Computed values

compound  space group  case  functional  remark  enthalpy of formation [eV/atom]  observed
monoclinic Ta4RbK3O12  C2  -  LDA  doubtful: it includes the strain energy of another functional's geometry  -3.04  -
Ba3W2O9  R-3c  -  LDA  -  -3.02  -
tetragonal GeO2  -  -  r²SCAN  -  -1.82  formation enthalpy = -580.1 kJ/mol (298.15 K)
ilmenite-type MgSnO3  R-3  -  PBEsol  -  -2.17  -
Os2Ru2GeSn3  P1  -  AM05  -  0.10  -
rhombohedral Bi2V3  R-3m  -  SCAN  doubtful: it includes the strain energy of another functional's geometry  0.09  -
B5P3As2  Imm2  -  PBEsol  -  -0.26  -
BiSbSeS2  -  sheet  LAK  doubtful: it includes the strain energy of another functional's geometry  -0.27  -